Calculations on Au₄MnS₄ (#121) with r²SCAN yield a heat of formation of -0.02 eV per atom.
With r²SCAN, we obtain for Mg₂Ti₅ (#12) (uniaxially strained by +1.5% along [010]) a cell volume per atom of 18.2 Å^3/atom.
With HSE, we obtain for Ag5Li3 (P4/mmm) (at 12 GPa) a calculated VBM–CBM gap of 0.00 eV.
Calculations on AuCu2Ag (I-4m2) with PET-MAD-S 1.6 (machine-learned potential) yield a C44 of 47.86 GPa and a νH of 0.387.
With GAM, we obtain for Ge7Se6Te (C2/m) an orientationally averaged effective hole mass (harmonic average) of 0.116 m_0.
With GGA-PBEsol, we obtain for B₂NbW (#2) (remark: doubtful: it relaxed to a cell whose proportions differ from the given one's by over 8%) a D(E) averaged from about 0.4 eV below to about 0.4 eV above EF of 0.352 states/eV per atom and a ΔE relative to the Amm2 configuration of 2.841 meV/atom.
Calculations on C₉H₁₁ClN₂O (#2) with r2SCAN+D4 yield a calculated VBM–CBM gap of 3.15 eV.
Calculations on C₂HfV₂ (#166) (uniaxially strained by -1.5% along [112̄0]) with r²SCAN yield a cell volume per atom of 11.5 Å^3/atom.
Calculations on PSbTi₂ (#194) (uniaxially strained by +2% along [112̄0]) with GGA-PBEsol yield a D(E) averaged from about 0.2 eV below to about 0.2 eV above EF of 0.354 states/eV per atom, a strain energy Es of 2.768 meV/atom and a uniaxial stress σ (positive in tension) of 2.850 GPa.
With GGA-PBEsol, we obtain for Mg₃O₄Zn (#47) (under biaxial strain of +2% in the (100) plane, other dimensions fixed) a static dielectric constant κ of 15.0.
Experimentally, P2W (Cmc21) has a = 3.168, b = 11.165, c = 4.975 Å (295 K, X-ray diffraction, on the paper's own axes) and a density of 9.17 g/cm³ (MoP2 type). With r²SCAN, we obtain for orthorhombic P₂W an a-axis length of 3.184 angstrom, a b of 11.16 angstrom, a unit-cell edge length c of 4.989 angstrom, a density ρ of 9.204 g cm⁻³, an average distance from each atom to its closest neighbor of 2.263 angstrom and a minimum first-shell coordination distance d_min of P of 2.152 angstrom.
Calculations on FeRh₇ (#139) with GGA-PBEsol yield a B0 of 271 GPa.
With PBEsol+D3, we obtain for CdMg₂O₄Zn (#6) (uniaxially strained by -0.8% along [100]) a strain energy Es of 0.163 meV/atom and a uniaxial stress σ (positive in tension) of -0.519 GPa.
With GGA-PBEsol, we obtain for BiLi₂PS₂Se₂ (#6) a heat of formation of -0.61 eV per atom.
Calculations on Al₂F₈Hf (#12) with HSE (remark: doubtful) yield a me* of 5.84 m_0.
Calculations on Mg₂O₅Y₂ (#194) with GGA-PBEsol yield a wavenumber of the lowest-lying optical phonon at the Brillouin zone centre (negative if imaginary) of 44.87 1/cm.
With rVV10, we obtain for HfS₂Se₂Zr (#8) a heat of formation of -1.50 eV per atom.
Calculations on CuAu5In2 (Pmm2) (+2% biaxial strain in the (010) plane) with GGA-PBEsol (remark: doubtful: the k-mesh, or the interpolation on it, may be too coarse) yield a D(E) averaged from about 0.2 eV below to about 0.2 eV above EF of 0.301 states/eV per atom.
Calculations on Zr2AgAuIn4 (Amm2) with MACE-MPA-0 (machine-learned potential) (remark: without LO-TO splitting) yield a highest phonon wavenumber at q = 0 (without LO–TO splitting) of 175 1/cm.
Calculations on Fe8GaC4 (I4/m) (on the lattice of Fe8GaN4) with HSE yield a total magnetic moment per atom of 1.20 μB/atom.
Calculations on Au₉Li (#47) with GGA-PBEsol yield a cell volume per atom of 16.7 Å^3/atom.
Calculations on Rh₂Se₆Sr (#162) with r²SCAN yield a calculated VBM–CBM gap of 0.00 eV.
With MS-B86bl, we obtain for C₂CuTb (#38) a D(E) averaged from about 0.2 eV below to about 0.2 eV above EF of 1.107 states/eV per atom, a Fermi-surface average of vF of 1.160 10⁵ m/s, a spin polarization ratio near the Fermi energy of -81.52 % and a largest local spin magnetic moment μ_spin of 5.773 Bohr magnetons.
Calculations on Ni₂Pd₃PtSi₃ (#38) ((001) plane strained biaxially by +1.5%) with r²SCAN yield a cell volume per atom of 13.3 Å^3/atom.
With r²SCAN, we obtain for CFe₂Sc₂Sn₂ (#12) (spin-polarized, FM) an a-axis length of 11.19 angstrom, a b of 3.387 angstrom, a unit-cell edge length c of 7.411 angstrom, a density ρ of 6.208 g cm⁻³, an average distance from each atom to its closest neighbor of 2.253 angstrom and an angle β between the conventional lattice vectors a and c of 120.8 degrees.
Calculations on GeMnSc (#189) with optPBE-vdW yield a D(E) averaged from about 0.2 eV below to about 0.2 eV above EF of 0.546 states/eV per atom, a spin polarization ratio near the Fermi energy of -28.51 % and a largest local spin magnetic moment μ_spin of 2.320 Bohr magnetons.
Calculations on URhGa5 (P4/mmm) (+0.8% uniaxial strain along [100]) with HSE yield a cell volume per atom of 17.8 Å^3/atom.
Calculations on CaMg2P2 (I4/mmm) with r²SCAN yield a heat of formation of -0.89 eV per atom.
In experiments on CdO (Fm-3m), the Debye temperature is 415 K (cubic). With GGA-PBEsol, we obtain for rock-salt CdO a C44 of 46.27 GPa, a νH of 0.351, a vL (polycrystal) of 5.060 km s⁻¹, a transverse acoustic velocity vT in polycrystalline form of 2.426 km s⁻¹ and a Debye temperature derived from elastic moduli of 345.3 K.
Calculations on Al₂AsP (#31) (uniaxially strained by +1.2% along [010]) with GW (G0W0@HSE06) yield a calculated lowest direct bandgap of 2.522 eV.
Calculations on alpha-Na₂O₄U (+3% shear deformation between [010] and [100]) with DD-r2SCANH+SOC yield a calculated lowest direct bandgap of 4.863 eV.
In the lab, ZnGeP2 (I-42d) shows a hole mass of 0.5 m_e (chalcopyrite). With vdW-DF2, we obtain for chalcopyrite ZnGeP2 (I-42d) an orientationally averaged effective hole mass (harmonic average) of 0.090 m_0.